When Si0.75Ge0.25 (diamond-type random alloy, Fd-3m) is measured, the highest zone-centre phonon is 502 cm⁻¹ (film, 300 K, Raman scattering). Calculations on GeSi3 (R3m) (+2% biaxial strain in the (0001) plane) with GGA-PBE (remark: without LO-TO splitting) yield a top zone-centre optical mode of 466 1/cm.